Simulation summary

When orthorhombic Ba2Ir2CoRhB4 (C222, #21) is calculated with DFT-HSE06, the bulk modulus is 103 GPa.

We ran DFT-r2SCAN on NiGe (Pmmn) and found that its ρ(300 K) is 13 μΩ-cm. Experiment gives NiGe (Pnma) a resistivity of 13.5 μΩ cm (film, 73 nm, 295 K).

When rhombohedral CsCu2BiCl6 (R-3, #148) (-2% uniaxial strain along [0001]) is calculated with EV93, the calculated E_gap is 2.2 eV.

We ran DFT (LDA) on tetragonal Pd5Cu (P4/mmm, #123) and found that its calculated E_gap is 0.0 eV.

When rhombohedral GeSb2S2Te2 (R3m, #160) (+2.4% shear strain between [11-20] and [0001]) is calculated with DFT-r2SCAN (remark: doubtful: the gap is so narrow that the bands may be crossed or inverted), the calculated E_g^dir is 0.037 eV.

When Cs2SnCl4I2 (I4/mmm) is calculated with PBEsol+D3(BJ)-ATM (remark: doubtful), the hole effective mass (harmonic mean over directions) is 0.932 m0.

We ran DFT-r2SCAN on C40 VSi2 (P6222) (-2.4% uniaxial strain along [11-20]) (remark: without LO-TO splitting) and found that its highest Γ-point phonon frequency is 432 1/cm.

We ran DFT-r2SCAN on LaBiRuAlO6 (R3) (remark: without LO-TO splitting) and found that its highest Γ-point phonon frequency is 720 1/cm.